Simulation summary

LuVO3 in Pnma, at 15 GPa by HSE06 => magnetic moment 0.40 μB per atom
Cu2MoCl6 in R-3 by LDA => magnetic moment 0.22 μB per atom
tetragonal Fe5Ga4Si in P4/mmm, #123 by PBEsol => magnetic moment 0.22 μB per atom
monoclinic CMn2 in C2/m, #12, spin-parallel state by PBEsol => magnetic moment 1.17 μB per atom
tetragonal PuSbTe in P4/nmm, #129 by LDA (VWN) => magnetic moment 1.63 μB per atom
tetragonal Al4CeIrSi2 in P4/mmm, #123 by rVV10 => magnetic moment 0.06 μB per atom
trigonal BaO6RuTi in P-31c, #163 by r²SCAN => magnetic moment 0.22 μB per atom
TaMoCo4 in P-3m1 by rSCAN => magnetic moment 1.18 μB per atom
tetragonal Ga2MnNi5 in I4/mmm, #139 by LDA (remark: not the ground state) => magnetic moment 0.56 μB per atom
tetragonal Al4Cr in I4/m, #87, ferromagnetic by r²SCAN (remark: doubtful: it relaxed to a cell whose proportions differ from the given one's by over 8%) => magnetic moment 0.52 μB per atom
orthorhombic CoFeNi in Pnma, #62 by r²SCAN => magnetic moment 1.72 μB per atom [lab value: Fe0.333Co0.333Ni0.333 (alloy, Fm-3m): saturation moment per atom 1.702 μB (5 K, SQUID magnetometry)]
monoclinic Al6MoW in C2/m, #12 by rev-vdW-DF2 => magnetic moment 0.07 μB per atom
orthorhombic Al6Cr6Mn in Immm, #71 by WC (remark: doubtful) => magnetic moment 0.28 μB per atom
C8H28F6N2O4V2 in P-1 by r²SCAN+rVV10 => magnetic moment 0.04 μB per atom
rhombohedral C4Cr2HfTa in R-3m, #166 by HLE17 => magnetic moment 0.57 μB per atom
tetragonal CrFePt6 in P4/mmm, #123, -0.8% equibiaxial strain in (110) by PBEsol => magnetic moment 0.89 μB per atom
Fe3Ir8 in C2/m, +2.25% shear strain between [001] and [010] by r²SCAN => magnetic moment 0.89 μB per atom
tetragonal KOS2V2 in P4/mmm, #123, +1.6% equibiaxial strain in (001) by HSE03 => magnetic moment 0.00 μB per atom
monoclinic As5Ir2O12 in C2/m, #12 by MS1 => magnetic moment 0.05 μB per atom
Heusler AlFeNi2 by AM05 => magnetic moment 0.81 μB per atom
cubic CrIrTiZn in F-43m, #216, -1% uniaxial strain parallel to [001] by WC => magnetic moment 0.73 μB per atom
rhombohedral Fe3Zn in R-3m, #166 by r²SCAN => magnetic moment 1.90 μB per atom
trigonal F6MoNa2 in P-31m, #162 by r²SCAN => magnetic moment 0.22 μB per atom
trigonal Ag3As2Ce in P-3m1, #164 by r²SCAN => magnetic moment 0.16 μB per atom
tetragonal Co2MnPd in P4/nmm, #129 by HISS => magnetic moment 1.87 μB per atom
tetragonal FeGePb in P42/mcm, #132 by MS-PBEl => magnetic moment 0.82 μB per atom
NiVO4 in C2/m, +1.5% uniaxial strain along [010] by r²SCAN => magnetic moment 0.17 μB per atom
tetragonal MnMo in P4/nmm, #129 by PBEsol (remark: not the ground state) => magnetic moment 0.63 μB per atom
monoclinic O5RuW in C2/c, #15 by r²SCAN => magnetic moment 0.06 μB per atom
tetragonal ClNdO4Sb2 in P4/mmm, #123 by N12 => magnetic moment 0.38 μB per atom
inverse spinel Fe3O4, applied [110]–[001] shear of +4.5% by r²SCAN => magnetic moment 0.57 μB per atom [lab value: unstrained Fe3O4 (Fd-3m): saturation moment per atom 0.586 μB (approximate)]
tetragonal CuMoO4 in P4/nbm, #125 by PBEsol => magnetic moment 0.16 μB per atom